Calculations on TiLi2O3 (Cmmm) (on the lattice of Li2ZrO3) with r2SCAN meta-GGA (remark: without LO-TO splitting) yield a highest zone-center phonon frequency of 605 cm-1.

With HSE06 hybrid DFT, we obtain for quaternary Heusler SnNiCoMn a lowest optical phonon at the zone centre (negative if imaginary) of 187.3 cm⁻¹.

Calculations on Ta2Ba3O8 (R-3m) with DFT (PBEsol) yield a mean electronic relative permittivity of 3.776, a long-wavelength refractive index (mean over directions) of 1.943 and a birefringence (extraordinary less ordinary index) of 0.036.

Calculations on PbCd3STe3 (P3m1) with r2SCAN meta-GGA yield a volume of 35.1 Å³/atom.

With PET-OMAD-S (machine-learned potential), we obtain for BiLuLi2Te4 (P2/m) a bulk modulus of 29 GPa.

Calculations on antiperovskite Co4N (-1% uniaxial strain along [111]) with r2SCAN meta-GGA yield a lowest optical phonon at the zone centre (negative if imaginary) of 130.6 cm⁻¹.

Calculations on AgSrGe3 (I4mm) with optB88-vdW (remark: doubtful: it includes the strain energy of another functional's geometry) yield a formation energy of -0.30 eV/atom.

With DFT (PBEsol), we obtain for tetragonal scheelite VBiO4 (+3% biaxial strain in the (110) plane, other dimensions held) (remark: without LO-TO splitting) a highest zone-center phonon frequency of 819 cm-1. Experiment gives unstrained VBiO4 (monoclinic fergusonite-type (scheelite-derived), C2/c) a highest zone-centre phonon of 830 cm⁻¹ (single crystal, 300 K, Raman spectroscopy).

Calculations on Zn2Cu2MgO5 (R3m) with r2SCAN meta-GGA yield a density of states within about 0.2 eV of the Fermi level of 0.604 states/eV per atom.

Calculations on InNb5 (P4/mmm) with r²SCAN+D3(BJ)-ATM yield a calculated band gap of 0.00 eV.

Calculations on LiNbO3-type TaLiO3 with HSE06 hybrid DFT yield a calculated band gap of 5.37 eV. In the lab, it shows a band gap of 4.8 eV.

With HSE06 hybrid DFT, we obtain for HfZn2O4 (C2/m) (+0.5% biaxial strain in the (010) plane) a calculated smallest direct gap of 4.518 eV, an energy relative to the unstrained cell of 0.530 meV/atom and a mean in-plane stress, positive in tension of 1.310 GPa.

Calculations on Ba2Bi2O2S3 (C2/m) with TPSS (remark: doubtful: it includes the strain energy of another functional's geometry) yield a formation energy of -1.61 eV/atom.

With DFT-LDA, we obtain for Nb2Zr4B3C (C2) a density of states within about 0.2 eV of the Fermi level of 0.710 states/eV per atom.

With DFT-LDA, we obtain for Hg2CuAs2O8 (P-1) a calculated band gap of 0.00 eV.

Calculations on WH (P63/mmc) (-4.5% biaxial strain in the (0001) plane) with r2SCAN meta-GGA yield a lattice constant a of 2.796 Å, a lattice constant c of 4.900 Å, a density of 18.50 g/cm³, a mean distance to the nearest neighbour of 2.027 Å, a shortest distance from W to its first shell of neighbours of 2.027 Å and a longest distance from W to its first shell of neighbours of 2.027 Å.

Calculations on NiCoNbSi2 (I-4m2) with DFT (PBEsol) yield a bulk modulus of 215 GPa.

Calculations on Ga2Ru3W (P4/mmm) with optB88-vdW yield a density of states within about 0.4 eV of the Fermi level of 0.575 states/eV per atom.

With r2SCAN meta-GGA, we obtain for GeSi7C2 (R3m) (-2% biaxial strain in the (0001) plane) a calculated band gap of 0.00 eV.

With DFT (PBEsol), we obtain for Ni7Mn (Fm-3m) a lowest optical phonon at the zone centre (negative if imaginary) of 145.6 cm⁻¹.

With HSE06 hybrid DFT, we obtain for InPd3 (Pm-3m) a mean Fermi velocity of 5.233 10⁵ m/s.

Calculations on ordered Mg0.25Cd0.75S (P-43m) with r2SCAN meta-GGA yield a density of 4.121 g/cm³, a mean distance to the nearest neighbour of 2.489 Å, a lattice constant a of 5.822 Å, a mean distance from Mg to its 4 nearest neighbours of 2.456 Å and a mean distance from Cd to its 4 nearest neighbours of 2.544 Å.

With r²SCAN+rVV10, we obtain for ordered Ba1.5Sr0.5N2I (P1) a calculated band gap of 0.00 eV.

With HSE06 hybrid DFT, we obtain for NiNb (Pmma) a formation energy of -0.07 eV/atom. As measured, NiNb (phase not stated) has a formation enthalpy of -45.2 kJ/mol.